First-principles data

| compound | space group | method | result | lab value |
|---|---|---|---|---|
| SnZrTe4 | Cmc21, orthorhombic | HSE | theoretical least direct gap 0.56 eV; theoretical band gap with spin-orbit coupling 0.38 eV | - |
| Nb6Mg3O11 | P-3m1, trigonal | HSE | theoretical least direct gap 1.69 eV | - |
| Bi4Te3Se3 | R3m, rhombohedral | HSE06+D3 | theoretical least direct gap 0.40 eV; theoretical band gap with spin-orbit coupling 0.22 eV; density 8.15 g/cm³; energy above competing phases 0 meV/atom | - |
| Bi2AsS2 | C2/m, monoclinic | HSE | theoretical least direct gap 0.62 eV | - |
| NbHfO4 | I41md, tetragonal | HSE | theoretical least direct gap 1.53 eV | - |
| Zn2MgN2 | P-3m1, trigonal | HSE | theoretical least direct gap 1.45 eV | - |
| Sr3Te4 | C2/m, monoclinic | HSE | theoretical least direct gap 1.05 eV; theoretical band gap with spin-orbit coupling 0.58 eV | - |
| Zr2SrBaO6 | Cmmm, orthorhombic | HSE | theoretical least direct gap 4.97 eV; theoretical band gap with spin-orbit coupling 4.69 eV | - |
| Sb4P3O16S | Cm, monoclinic | HSE | theoretical least direct gap 2.51 eV | - |
| TlLa5Se8 | I-4 | HSE | theoretical least direct gap 2.28 eV | - |
| PbSb2O6-type SrSb2O6 | P-31m | HSE | theoretical least direct gap 5.06 eV; theoretical band gap with spin-orbit coupling 4.83 eV | band gap = 5.0 eV (powder, optical) |
| Ba3Mo2O9 | R-3c | HSE | theoretical least direct gap 4.27 eV | - |
| InAgTeSe | I212121, orthorhombic | HSE | theoretical least direct gap 0.94 eV | - |
| BeAl2SiN4 | Pc | HSE | theoretical least direct gap 6.54 eV | - |
| PdRb2Se2 | Immm, orthorhombic | HSE | theoretical least direct gap 2.48 eV; theoretical band gap with spin-orbit coupling 1.79 eV | - |
| Sr3GaN3 | P63/m | HSE | theoretical least direct gap 1.53 eV; theoretical band gap with spin-orbit coupling 1.42 eV | - |
| In2SnTe | P-4m2 | HSE | theoretical least direct gap 0.14 eV; theoretical band gap with spin-orbit coupling 0.00 eV | - |
| Sb3O2S3 | I4/mmm, tetragonal | HSE | theoretical least direct gap 0.43 eV; theoretical band gap with spin-orbit coupling 0.26 eV | - |
| PdY2BaO5 | P4/mbm, tetragonal | HSE | theoretical least direct gap 4.05 eV | - |
| V2O11Se2 | C2/c, monoclinic | HSE | theoretical least direct gap 3.74 eV; theoretical band gap with spin-orbit coupling 3.74 eV | - |
| SnS2 | P42/nmc, tetragonal | HSE06+D3 | theoretical least direct gap 2.09 eV; theoretical band gap with spin-orbit coupling 2.07 eV; density 4.09 g/cm³; energy above competing phases 108 meV/atom | SnS2 (2H, P-3m1): band gap = 2.2 eV (indirect); SnS2 (CdI2 type, P-3m1): smallest direct gap = 2.88 eV (single crystal, forbidden direct transitions, optical absorption); SnS2 (hexagonal, P-3m1): density = 4.5 g/cm³ |
| ReGd2O5 | P4/n, tetragonal | HSE | theoretical least direct gap 2.05 eV | - |
| Mg4Te3S | Pmm2 | HSE | theoretical least direct gap 2.73 eV | - |
| Zr3GeO8 | I-42m | r²SCAN | theoretical least direct gap 4.77 eV | - |